First-principles data

* antifluorite lithium oxide, K_Li, site fraction 1/32: hybrid DFT (HSE06) calculated widest gap in the density of states around EF 6.662 eV, calculated energy gap between occupied and unoccupied states 6.662 eV; vs observed: undoped Li2O (Fm-3m): band gap = 8.0 eV
* AlAgCo (#107): EV93 DOS near EF (about ±0.2 eV) 0.487 states/eV per atom, ⟨vF⟩ 4.302 10⁵ m/s